Simulation summary

In experiments on MgTa2O6 (P42/mnm), the optical gap is 4.28 eV (at an unstated temperature, from the absorption edge in transmission, on a single crystal). Within HSE06+D3, trirutile-type magnesium tantalate is found to have a calculated band gap of 4.52 eV.

As measured, BaS (Fm-3m) has an electronic permittivity of 4.64 (rock-salt). NaCl-type barium sulfide was studied in r2SCANh, where its electronic permittivity equals 4.23.

When ZnSnP2 (I-42d) is measured, the formation enthalpy is -86.6 kJ/mol. chalcopyrite ZnSnP2 [I-42d] was studied in PBE+D3, where its energy of formation equals -0.17 eV per atom.

Experimentally, AgF (Fm-3m) has a volume of 14.89 Å³/atom (diffraction). Within rev-vdW-DF2, B1 silver fluoride is found to have a volume of 15.2 Å³ per atom.

C15 ZrCo2 [Fd-3m] was studied in r2SCAN+rVV10, where its spin moment of Zr equals 0.33 μB and its spin moment of Co equals 1.37 μB.

Within r²SCAN, lutetium oxide (Lu2O3) [Ia-3, no. 206] is found to have an elastic constant C33 of 239 GPa, an elastic constant C44 of 83.2 GPa and an elastic constant C66 of 83.2 GPa.

In the lab, LaNi5 (P6/mmm) shows a volume of 14.46 Å³/atom (diffraction). Within r²SCAN, CaCu5-type lanthanum pentanickel is found to have a volume of 14.0 Å³ per atom.

In experiments on BaMnO3 (hexagonal, P63/mmc), the ordered moment is 3 μB (for Mn, 1.8 K). barium manganite (BaMnO3) [P6_3mc, no. 186] was studied in vdW-DF3-opt2, where its spin moment of Mn equals 2.15 μB.

TiCu2Rb2S4 [P4_2/mcm, no. 132] (using the r²SCAN-relaxed structure) was studied in HISS, where its calculated least direct gap equals 3.40 eV.

In experiments on LuC2 (I4/mmm), a = 3.563, c = 5.964 Å (CaC2 type, 297 K, neutron diffraction). Within MS2, CaC2-type lutetium dicarbide is found to have a lattice constant a of 3.546 Å and a lattice constant c of 6.016 Å.

As measured, CuI (F-43m) has a band gap of 2.95 eV (sphalerite, 298 K, direct). γ-copper(I) iodide [F-43m, no. 216] was studied in HSEsol, where its calculated least direct gap equals 2.58 eV.

Measurements on Pb4B2O10S (P21/c) find a volume of 14.55 Å³/atom (294 K, diffraction). Within MS2, Pb4B2O10S [P2_1/c, no. 14] is found to have a volume of 14.6 Å³ per atom.

When RbYTe2O6 (Pnma) is measured, the volume is 17.90 Å³/atom (298 K, diffraction). RbYTe2O6 [Pnma, no. 62] was studied in RPBE, where its volume equals 21.3 Å³ per atom.

GdPt [Pnma] was studied in GGA-PBEsol, where its spin moment of Gd equals 6.96 μB.

In experiments on AgTlCs2Br6 (Fm-3m), a = 11.08 Å. AgTlCs2Br6 [Fm-3m, no. 225] was studied in r²SCAN, where its lattice constant a equals 11.155 Å.

Experiment gives EuB6 (Pm-3m) a C44 of 60 GPa (single crystal, 200 K, ultrasonic). europium hexaboride (EuB6) [Pm-3m, no. 221] was studied in RPBE, where its elastic constant C33 equals 416 GPa, its elastic constant C44 equals 61.6 GPa and its elastic constant C66 equals 61.6 GPa.